First-principles data

As measured, Mg2Sn (Fm-3m) has a bulk modulus of 41.3 GPa (single crystal, from measured single-crystal elastic constants). rev-vdW-DF2 predicts that antifluorite Mg2Sn (space group Fm-3m) has a bulk modulus B of 42 GPa.
In the lab, TmZn (Pm-3m) shows a bulk modulus of 70.7 GPa (300 K). r2SCAN0 gives TmZn (space group No. 221) a bulk modulus B of 73 GPa.
optB88-vdW gives K2Zn(CN)4 (space group No. 227) a bulk modulus B of 20 GPa.
r2SCAN+U gives LuMnO3 (space group P63cm) a bulk modulus B of 175 GPa.
Experimentally, Pd (Fm-3m) has a bulk modulus of 190 GPa (298 K). BLYP predicts that Pd has a bulk modulus B of 133 GPa.
When Lu (P63/mmc) is measured, the bulk modulus is 47.6 GPa (CRC handbook value). OFR2 predicts that Lu (space group P63/mmc) has a bulk modulus B of 50 GPa.
In the lab, PdH (Fm-3m) shows a bulk modulus of 187 GPa (polycrystal, X-ray diffraction in a diamond anvil cell). RPA gives PdH (space group No. 225) (single point on the r2SCAN geometry) a bulk modulus B of 176 GPa.
Measurements on RbBH4 (Fm-3m) find a bulk modulus of 14.5 GPa. PBE+D3 gives cubic RbBH4 (space group No. 216) a bulk modulus B of 14 GPa.
In experiments on IrAs3 (Im-3), the bulk modulus is 150 GPa (skutterudite). PET-OMAD, Reuss's bound at 300 K, on a structure that the potential relaxed and DFT didn't predicts that IrAs3 (space group No. 204) has a bulk modulus B of 126 GPa.
As measured, Dy (P63/mmc) has a bulk modulus of 40.1 GPa (300 K). vdW-DF3-opt2 predicts that α-Dy has a bulk modulus B of 43 GPa.
In the lab, Li2IrO3 (C2/m) shows a bulk modulus of 106 GPa (single crystal, synchrotron single-crystal XRD to 3.8 GPa). HSE06+D3 predicts that α-Li2IrO3 (space group C2/m) has a bulk modulus B of 124 GPa.
Experiment gives EuO (Fm-3m) a bulk modulus of 92 GPa. r2SCANh gives EuO (space group No. 225) a bulk modulus B of 101 GPa.
Experimentally, LiLuF4 (I41/a) has a bulk modulus of 85 GPa (scheelite, 298 K, Birch-Murnaghan fit, synchrotron powder XRD). PBE+D3 predicts that scheelite LiLuF4 has a bulk modulus B of 87 GPa.
In the lab, CuCrO2 (R-3m) shows a bulk modulus of 156 GPa (delafossite, powder, 298 K, 3rd-order Birch-Murnaghan fit, high-pressure XRD). PBE+U, Reuss's bound, as under hydrostatic pressure gives delafossite CuCrO2 a bulk modulus B of 146 GPa.
In the lab, Sb (R-3m) shows a bulk modulus of 42 GPa (298 K). r2SCAN+rVV10, Reuss's bound at 300 K predicts that rhombohedral Sb (space group R-3m) has a bulk modulus B of 32 GPa.
Experiment gives Zr (P63/mmc) a bulk modulus of 91.1 GPa. vdW-DF2 predicts that α-Zr (space group P63/mmc) has a bulk modulus B of 89 GPa.
In the lab, TiBe12 (I4/mmm) shows a bulk modulus of 136 GPa (ceramic, ultrasonic velocity). optB88-vdW gives TiBe12 (space group No. 139) a bulk modulus B of 127 GPa.
In experiments on BaFeSi4O10 (P4/ncc), the bulk modulus is 62 GPa (gillespite I (tetragonal), single crystal, isothermal, static compression). PBE, Reuss's bound, as under hydrostatic pressure predicts that gillespite (BaFeSi4O10) has a bulk modulus B of 77 GPa.
When PbF2 (Fm-3m) is measured, the bulk modulus is 63 GPa (at 296 K, from adiabatic elastic data). PET-OMAD, Reuss's bound at 300 K, on a structure that the potential relaxed and DFT didn't predicts that cubic PbF2 has a bulk modulus B of 64 GPa.
In the lab, Mg(OH)2 (P-3m1) shows a bulk modulus of 42 GPa (brucite). r2SCAN0 predicts that brucite (Mg(OH)2) has a bulk modulus B of 55 GPa.
Experimentally, RbBr (Fm-3m) has a bulk modulus of 13 GPa (rocksalt, 293 K). r2SCANh gives rock-salt RbBr a bulk modulus B of 14 GPa.
Experimentally, NaSi3BO8 (P-1) has a bulk modulus of 68.7 GPa (triclinic feldspar, B ordered in T1o, high-pressure powder X-ray diffraction). MS2 gives NaSi3BO8 (space group P-1) a bulk modulus B of 75 GPa.
Measurements on Ta (Im-3m) find a bulk modulus of 200 GPa (300 K). OFR2 predicts that Ta (space group No. 229) has a bulk modulus B of 208 GPa.
When MnCO3 (R-3c) is measured, the bulk modulus is 114 GPa (rhodochrosite, 300 K). SCAN predicts that calcite-type MnCO3 has a bulk modulus B of 115 GPa.
Measurements on Eu3Fe5O12 (Ia-3d) find a bulk modulus of 155 GPa (garnet, single crystal, 298 K, from single-crystal stiffnesses). BLYP gives Eu3Fe5O12 garnet a bulk modulus B of 122 GPa.
HSE06, Reuss's bound, as under hydrostatic pressure gives Ca2CuO3 (space group No. 71) a bulk modulus B of 117 GPa.
Experimentally, V2AlC (P63/mmc) has a bulk modulus of 201 GPa (powder, synchrotron X-ray diffraction in diamond-anvil cell). revPBE+D3 gives 211 MAX phase V2AlC a bulk modulus B of 197 GPa.
rVV10, Reuss's bound, as under hydrostatic pressure gives CuSe3Br (space group Pmna) a bulk modulus B of 19 GPa.
Experimentally, BaS (Fm-3m) has a bulk modulus of 55.1 GPa (diamond-anvil powder XRD). r2SCANh gives rock-salt BaS (space group No. 225) a bulk modulus B of 45 GPa.
Experiment gives La2O3 (P-3m1) a bulk modulus of 102 GPa (powder, high-pressure X-ray diffraction). rVV10 gives A-La2O3 a bulk modulus B of 116 GPa.
PET-MAD, Reuss's bound at 300 K, on a structure that the potential relaxed and DFT didn't predicts that BaV2O6·H2O (space group No. 19) has a bulk modulus B of 30 GPa.
As measured, Pb (Fm-3m) has a bulk modulus of 41 GPa (approximate value). PBE0 predicts that fcc Pb has a bulk modulus B of 45 GPa.